First-principles data

Calculations on antifluorite lithium selenide with HSEsol yield a calculated smallest direct gap of 4.313 eV.

With PBE+D3, we obtain for Na2HgO2 in I4/mmm a calculated smallest direct gap of 1.939 eV.

Calculations on orthorhombic SnGeO4 in Cmmm with MS2 yield a calculated smallest direct gap of 1.299 eV.

With HSE06, we obtain for Al2GaN3 in P-3m1 a calculated smallest direct gap of 5.545 eV. When Al2GaN3 (alloy, P63mc) is measured, the band gap is 4.87 eV (film, optical transmittance and reflectance).

Calculations on MgZn2S2Te in P3m1 with GGA-PBEsol yield a calculated smallest direct gap of 0.457 eV.

With HSE06@PBE, we obtain for rhombohedral MgB2SnO6 in R-3 a calculated smallest direct gap of 5.820 eV.

With MS2, we obtain for hexagonal diamond Si in P63/mmc (+0.5% uniaxial strain along [11-20]) a calculated smallest direct gap of 1.621 eV. When unstrained Si (diamond, Fd-3m) is measured, the smallest direct gap is 3.4 eV (approximate).

With r²SCAN, we obtain for zinc-blende gallium(III) arsenide (+2.4% uniaxial strain along [110]) a calculated smallest direct gap of 0.742 eV. Experimentally, unstrained GaAs (zincblende, F-43m) has a band gap of 1.4 eV.

With LDA, we obtain for rock-salt strontium telluride a calculated smallest direct gap of 2.199 eV. As measured, SrTe (Fm-3m) has a smallest direct gap of 3.6 eV (optical spectroscopy).

Calculations on zinc-blende indium(III) phosphide in F-43m (+2% biaxial strain in the (111) plane) with HSE06@PBE yield a calculated smallest direct gap of 1.000 eV. Experimentally, unstrained InP (sphalerite, F-43m) has a band gap of 1.35 eV (at Γ).

With GGA-PBE, we obtain for lime (calcia) a calculated smallest direct gap of 4.074 eV. Experimentally, CaO (Fm-3m) has a smallest direct gap of 7.08 eV (assigned to Γ though others put the least direct gap at X, at an unstated temperature).

With PBEsol0, we obtain for 2H-silicon carbide in P63mc (+1.6% biaxial strain in the (0001) plane, other dimensions held) a calculated smallest direct gap of 5.545 eV. Measurements on unstrained SiC (cubic, F-43m) find a smallest direct gap of 6.0 eV (300 K).

With LDA, we obtain for scheelite-type lead(II) molybdate a calculated smallest direct gap of 2.577 eV.

With GW (G0W0 from PBE), we obtain for cubic aurous sulfide in Pn-3m (+2% biaxial strain in the (001) plane, other dimensions held) a calculated smallest direct gap of 2.692 eV.

With GW (G0W0 from PBE), we obtain for hexagonal ZnMgO2 in P-6m2 (-1% biaxial strain in the (0001) plane) a calculated smallest direct gap of 3.817 eV. Experimentally, ZnMgO2 (alloy, P63mc) has a band gap of 4.5 eV (film).

With GGA-PBEsol, we obtain for cubic diamond (carbon) (-1.6% biaxial strain in the (001) plane) a calculated smallest direct gap of 5.452 eV. In experiments on unstrained C (diamond, Fd-3m), the smallest direct gap is 7.3 eV (298 K).

Calculations on tetragonal rubidium azide in P4/mmm (at 12 GPa) with GW (G0W0 from LDA) yield a calculated smallest direct gap of 6.621 eV.

Calculations on antifluorite Li2Te in Fm-3m (+1.2% uniaxial strain along [111]) with PBE+D3 (remark: doubtful) yield a calculated smallest direct gap of 4.043 eV.

Calculations on CsO in Immm (+2.4% biaxial strain in the (001) plane) with HSE06@PBE yield a calculated smallest direct gap of 3.329 eV.

With PBE0, we obtain for cuprite dicopper oxide a calculated smallest direct gap of 2.723 eV. Measurements on Cu2O (Pn-3m) find a band gap of 2.17 eV (cuprite).

With GW (G0W0 from PBE), we obtain for zinc-blende cadmium telluride in F-43m (-3% uniaxial strain along [111]) a calculated smallest direct gap of 1.278 eV. Experimentally, unstrained CdTe (F-43m) has a band gap of 1.5 eV (single crystal, 300 K, photoacoustic absorption edge).

With HSE06@PBE, we obtain for rhombohedral silver bismuth disulfide in R-3m (on the lattice of KBiS2) a calculated smallest direct gap of 1.998 eV.

Calculations on antifluorite disodium oxide (-1% uniaxial strain along [001]) with HSE06 yield a calculated smallest direct gap of 3.420 eV.

With HSE06, we obtain for tetragonal Al2GaScN4 in P-42m (+1.2% biaxial strain in the (001) plane) a calculated smallest direct gap of 4.630 eV.